DFT results

compound	space group	case	method	result	measured
MoCu3Ga3	R3	-	r2SCAN	net spin moment 0.00 Bohr magnetons per atom	-
CuCdZnAlTe4	I-4	carriers: electrons	PBEsol, with HSE06's band energies	acoustic-phonon resistivity share ρ_ac/ρ for electrons (nearest 5%) 5 %; electron density-of-states effective mass (HSE06) 0.13 m₀	-
PbHfSiO5	No. 2	temperature: 300	r2SCAN	κ_lat along the highest-conductivity axis (T = 300 K, r²SCAN) 2.51 W m⁻¹ K⁻¹; direction-averaged phonon thermal conductivity of the isotopically pure crystal at 300 K from the Boltzmann transport equation with r2SCAN 2.04 W m⁻¹ K⁻¹; r2SCAN BTE 4ph share of heat-carrying phonon scattering at T = 300 K 13.9 %; thermal-conductivity-weighted median phonon mean free path at 300 K from r2SCAN BTE calculations 3.6 nm; κ_ph,a (300 K, r2SCAN BTE) 1.92 W m⁻¹ K⁻¹; κ_L along b at 300 K (r2SCAN, phonon BTE) 1.86 W m⁻¹ K⁻¹	-
YAlSe2Cl2	No. 13	-	r2SCAN with the gap of HSE06, with independent particles	imaginary refractive index k of the film at 193 nm 1.07; optical constant n of the film at a wavelength of 193 nm 2.56	-
Nb2CSe2	P-3m1	spin-orbit: if heavy	phonons alone in r2SCAN, at 300 K	electron-phonon resistivity ρ_e-ph at T = 300 K 56.20 uOhm cm; electron mean free path λ at 300 K (r2SCAN, with any SOC correction) 6.2 nm	-
Sc3AsSe	No. 11	-	G₀W₀@r2SCAN	excited-electron lifetime at 2 eV from one-shot GW 3.3 fs; electron λ_inel (2 eV, G₀W₀) 0.6 nm; electron λ_inel (5 eV, G₀W₀) 0.3 nm; τ_h at 2 eV (G₀W₀) 9.1 fs; hole λ_inel (2 eV, G₀W₀) 3.4 nm	-
AlTaO4	C2/m	temperature: 300	Boltzmann equation in PET-MAD, on a structure that the potential relaxed and DFT didn't	directionally averaged lattice contribution to the thermal conductivity at 300 K (MLFF + BTE) 16.01 W m⁻¹ K⁻¹; largest eigenvalue of the κ_l tensor at 300 K (MLIP + BTE) 21.44 W m⁻¹ K⁻¹; lattice thermal conductivity along the least conductive direction at 300 K (BTE, machine-learned potential) 12.95 W m⁻¹ K⁻¹; anisotropy factor κ_lat(max)/κ_lat(min) at T = 300 K from the BTE with MLIP force constants 1.66; MLIP-BTE average κ_lat at 300 K with no isotope scattering 16.01 W m⁻¹ K⁻¹; mean relative phonon linewidth at 300 K (BTE, machine-learning potential) 1.47 %	thermal conductivity = 3.9 W/(m K) (polycrystal, 94.5% dense, 298 K, laser flash with DSC heat capacity)
Pd5Au2In2 intermetallic	No. 63	(1 0 0) surface	r2SCAN	WF 4.67 eV	-
K3TaO4 (potassium tantalum oxide)	No. 13	-	r2SCAN+rVV10	net spin moment 0.00 Bohr magnetons per atom	-
NaCaGa3P4	Pmm2	temperature: 300	Boltzmann equation in PET-MAD, on a structure that the potential relaxed and DFT didn't	proportion of lattice thermal conductivity due to interband phonon tunnelling at 300 K (Boltzmann transport, machine-learned interatomic potential) 1.89 %; relative weight of the four-phonon channel in the scattering of phonons that carry heat, from MLIP-based Boltzmann transport at 300 K 4.7 %; mean free path above which phonons carry half of the heat at 300 K (Boltzmann transport, machine-learned potential) 49.2 nm; phonon thermal conductivity along a at 300 K from the BTE with MLIP force constants 9.25 W m⁻¹ K⁻¹; κ_ph,b (300 K, MLIP + BTE) 8.41 W m⁻¹ K⁻¹; κ_L along c at 300 K (MLIP-BTE) 4.51 W m⁻¹ K⁻¹	-
SnSb2 (tin antimonide)	No. 123	(1 0 0) surface	r2SCAN+rVV10	WF 4.24 eV	-
Se2S	No. 14	-	HSE06	calculated energy gap 2.36 eV	-
AuInSiTe4	No. 82	temperature: 900, bands: hse06, carriers: electrons, doping: 19	AMSET without the carriers' screening of phonons (r2SCAN's bands fitted to HSE06's, with spin-orbit coupling)	Fröhlich scattering rate for electrons in the pristine material at 900 K 87.1 per ps; Seebeck coefficient calculated with AMSET at 900 K and an electron concentration of 10¹⁹ cm⁻³ -398 uV/K	-
MnIr2Al3	P-3m1	gap: HSE06	r2SCAN, with independent particles	thickness giving an optical density (OD) of 3 at a wavelength of 193 nm 68 nm; optical constant n of the film at a wavelength of 193 nm 2.10; imaginary refractive index k of the film at 193 nm 1.54	-
In18O19 (indium oxide)	No. 44	(3 1 0) surface	r2SCAN	specific surface energy 0.65 J/m2	-
Ag6Sn9GeP12	I-4	-	r2SCANh	net spin moment 0.00 Bohr magnetons per atom	-